First-principles data

Formula, Space group, System, Theory, Remark, Result, observed
Cd5SSe3Te, "R3m, No. 160", -, r2SCAN, -, density of states within about 0.2 eV of the Fermi level 0.114 states/eV per atom, -
hexagonal Ga2S3, -, +2% biaxial strain in the (11-20) plane, PBEsol, -, lattice constant a 6.486 Å; lattice constant c 18.38 Å; density 3.561 g/cm³; strain normal to the (11-20) plane -1.068 %, "unstrained Ga2S3 (P61): a = 6.385, c = 18.04 Å (diffraction structure determination); unstrained Ga2S3 (β): density = 3.63 g/cm³ (300 K)"
ordered ZnSe0.5Te0.5, "R3m, No. 160", -, r2SCAN, -, energy relative to the P3m1 structure -5.00 meV/atom, -
Ga2AlPAs2, "P3m1, No. 156", at 8 GPa, SevenNet-l3i5 (machine-learned potential), -, volume 20 Å³ per atom, -
In2Al2N3As, "Pm, No. 6", -2% biaxial strain in the (001) plane, BLYP, -, "density of states within about 0.2 eV of the Fermi level 0.202 states/eV per atom; energy relative to the unstrained cell 7.154 meV/atom; mean in-plane stress, positive in tension -3.396 GPa", -
BeZn2Te3, "P3m1, No. 156", -, LDA+U, -, lowest optical phonon at the zone centre (negative if imaginary) 40.52 cm⁻¹, -
1T-PtS2, P-3m1, +2.25% shear strain between [1-100] and [0001], rVV10, -, lowest optical phonon at the zone centre (negative if imaginary) 273.8 cm⁻¹, -
Ga3AlAsSb3, "Pmm2, No. 25", -2.4% biaxial strain in the (100) plane, HSE06, -, "theoretical smallest direct gap 1.076 eV; energy relative to the unstrained cell 12.45 meV/atom; mean in-plane stress, positive in tension -3.120 GPa", -
Cu3Au-type Mn3Pt, -, -1.2% uniaxial strain along [110], r2SCAN, "doubtful: the cells may differ in a second way, such as a distortion that only some of them made, so their differences needn't come from the stated change; without LO-TO splitting", highest zone-center phonon frequency 274 cm⁻¹, -
Hf2CS, R-3m, -, PBEsol, doubtful, "Drude plasma energy (along c) 1.809 eV; resistivity times mean free path, ρλ (along c) 64.47 10⁻¹⁶ Ω m²", -
Ta3TiSi8, "C222, No. 21", -, SCAN+rVV10, -, theoretical band gap 0.0 eV, -
InCu3O2, "P2, No. 3", -, r2SCAN, -, lattice constant a 4.658 Å; lattice constant b 4.288 Å; lattice constant c 9.468 Å; density 6.070 g/cm³; mean distance to the nearest neighbour 1.912 Å; β of the conventional cell 102.5 °, -
CuSn2, "Fm-3m, No. 225", -, PBEsol, -, formation energy 0.0 eV per atom, -
NdRh2Pt3, "Cmmm, No. 65", -, PBEsol, -, spin polarisation near the Fermi level 52.29 %; largest spin moment on one atom 2.917 μB, -
RuIn3, "P42/mnm, No. 136", +2.4% shear strain between [001] and [110], HISS, -, theoretical band gap 0.6 eV, -
K2PtSe2, "Immm, No. 71", +1.5% shear strain between [100] and [010], DD-PBE0, -, theoretical band gap 2.2 eV, -
LaCo2Sb2, Fmmm, -, HSE12s, doubtful: it relaxed to a cell whose proportions differ from the given one's by over 8%, net magnetic moment 0.8 μB per atom, -
TiAuZnAl, "Pmmm, No. 47", on the lattice of TiAuZnGa, SG4, -, density of states within about 0.2 eV of the Fermi level 0.539 states/eV per atom; mean Fermi velocity 4.525 10⁵ m/s, -
AgInBr4, "I-4, No. 82", at 3 GPa, HSE06, -, lowest optical phonon at the zone centre (negative if imaginary) 36.00 cm⁻¹, -
La2Pd2GeAs, "P-6m2, No. 187", at 1 GPa, PET-OMAD-S (machine-learned potential), -, lowest optical phonon at the zone centre (negative if imaginary) -46.54 cm⁻¹, -
MgGa2Te4, "I-4, No. 82", -, WC, -, formation energy -0.4 eV per atom, -
Y4Al3N7, "R3m, No. 160", -, PBEsol, without LO-TO splitting, highest zone-center phonon frequency 660 cm⁻¹, -
MgCuGa, "P-62m, No. 189", -, PET-OMat-S (machine-learned potential), -, lowest optical phonon at the zone centre (negative if imaginary) 90.87 cm⁻¹, -
NbPd2Zn3, "P4mm, No. 99", -, PBEsol, -, elastic constant C33 165.9 GPa; elastic constant C44 94.29 GPa; Poisson's ratio (Hill average) 0.327; longitudinal speed of sound in a polycrystal 4.843 km/s; transverse speed of sound in a polycrystal 2.455 km/s; elastic Debye temperature 336.4 K, -
Sr3PbS4, Pm-3m, -, PET-OMAD-S (machine-learned potential), -, transverse speed of sound in a polycrystal 2.530 km/s; elastic Debye temperature 281.0 K, -
TaZnNi, "P63/mmc, No. 194", -, r2SCAN, -, density 12.18 g/cm³; mean distance to the nearest neighbour 2.521 Å; lattice constant a 4.302 Å; lattice constant c 5.187 Å; mean distance from the Zn site to its 14 nearest neighbours 2.772 Å, -
TiSiP2, "Pm, No. 6", -, PET-OMAD-S (machine-learned potential), without LO-TO splitting, highest zone-center phonon frequency 499 cm⁻¹, -
ordered PdIn0.5Ga0.5, "P4/mmm, No. 123", -, HSE06, without LO-TO splitting, highest zone-center phonon frequency 173 cm⁻¹, -
Sr2HfZrO6, Cm, -, r2SCAN, -, volume 15 Å³ per atom, -
ZrPdSi2, "R-3m, No. 166", -, r2SCAN, -, volume 16 Å³ per atom, -
BaMnWO6, "P312, No. 149", +1% uniaxial strain along [11-20], PBEsol, -, lowest optical phonon at the zone centre (negative if imaginary) 64.66 cm⁻¹, -
YZrZn2, Fm-3m, -, r2SCAN, -, theoretical band gap 0.0 eV, -